Simulation summary

crystal, symmetry, system, lab value, theory, remark, result
Al3AsSb2 (11-20) surface, "P3m1, #156", t_film = 4.2 Å, -, DFT-HSE06, -, CBM depth below vacuum 3.51 eV
GaAl5P6, "Pm, #6", "neutral Al self-interstitial, 24-atom simulation cell", -, PBE+D3(BJ), -, computed max. energy gap near E_F 0.604 eV; computed gap between the highest occupied and lowest unoccupied levels 0.000 eV
Bi8Te3Se3, C2/m, -, -, DFT (LDA), -, heat of formation -0.19 eV/atom
SiGe, "Pmma, #51", -, -, HSE06@PBE, -, computed min. direct gap 1.180 eV
NiFe (100) surface, "C2/m, #12", t_film = 16.4 Å, -, DFT-PBE, -, electronic DOS in a window of about ±0.2 eV centered on the Fermi energy 0.994 states/eV per atom; spin polarisation near the Fermi level -66.78 %; largest local magnetic moment (spin contribution) 2.826 μ_B
hexagonal close-packed technetium (10-10) surface, -, t_film = 14.1 Å, -, rev-vdW-DF2, doubtful: it includes the strain energy of another functional's geometry, γ_surf 2.90 J/m2
Li2Au5, C2/m, "(110) surface, 8.0 Å film", -, PBE+rVV10L, doubtful: it includes the strain energy of another functional's geometry, γ_surf 1.20 J/m2
Al8AsP7, "P3m1, #156", -, -, SevenNet-l3i5 (machine-learned potential), -, longitudinal wave speed c_L in a polycrystal 7.396 km/s; polycrystalline shear wave velocity 3.989 km/s; Debye temperature from elastic constants 479.4 K
Au2AgSn (010) surface, "Cmcm, #63", t_film = 10.2 Å, -, PET-OMAD-S (machine-learned potential), -, γ_surf 0.53 J/m2
Sc4InAlGa2N8, "P2/m, #10", -, -, DFT-r2SCAN, -, heat of formation -1.20 eV/atom
MgCuSe2 (100) surface, "Pmn21, #31", t_film = 6.0 Å, -, DFT (LDA), -, electron work function 5.66 eV
rock-salt BaTe, Fm-3m, "neutral Ba vacancy, 32-atom cell, Te-rich", -, AM05, doubtful: it includes the strain energy of another functional's geometry, E_f 2.32 eV
Mg2TiGeO6, "R3, #146", -, -, DFT-PBEsol, -, "maximum phonon frequency at Γ (simulation cell) 685.2 1/cm; energy of mixing ΔE_mix (reference states: MgGeO3 and MgTiO3, both in space group R32) 4.602 meV atom⁻¹"
cubic cobalt monogermanide (001) surface, -, t_film = 7.0 Å, "bulk CoGe (P213): band gap = 0 eV (metallic, no gap)", DFT-PBE, -, computed electronic band gap 0.00 eV
AlBCO, "P3m1, #156", "sheet, 1 layer thick", -, DFT (LDA), -, computed min. direct gap 1.945 eV
Ge3Sn, "Pmn21, #31", -, -, DFT-PBE, doubtful: it includes the strain energy of another functional's geometry, heat of formation 0.06 eV/atom
VSeTe, "P-3m1, #164", "sheet, 1 layer thick", -, DFT (LDA), doubtful, electron work function 5.52 eV
Ge4S2SeTe, Cm, "(010) surface, 5.9 Å film", -, DFT-PBEsol, -, ionisation energy 4.83 eV
Ti2CN, R-3m, "(11-20) surface, 9.1 Å film", -, DFT-PBE, -, computed electronic band gap 0.00 eV
In3Al5N8, "Pm, #6", "neutral vacant N site (site 3 of 8), 32-atom simulation cell", -, DFT-PBEsol, doubtful, total spin magnetic moment of the cell 0.500 μ_B; largest local magnetic moment (spin contribution) 0.018 μ_B
Sb4S3Te3, Cm, "sheet, 1 layer", -, DFT (LDA), -, average electron effective mass 0.14 m_e
In2Ga3AlN6, "Pm, #6", -, -, MACE-MPA-0 (machine-learned potential), -, cell volume per atom 12.8 Å³/atom
PdRu3 (111) surface, "Pm-3m, #221", t_film = 17.5 Å, -, DFT-PBEsol, -, computed electronic band gap 0.00 eV
Nb4V2C3N3, C2/m, "(100) surface, 13.7 Å film", -, DFT-PBEsol, -, γ_surf 2.60 J/m2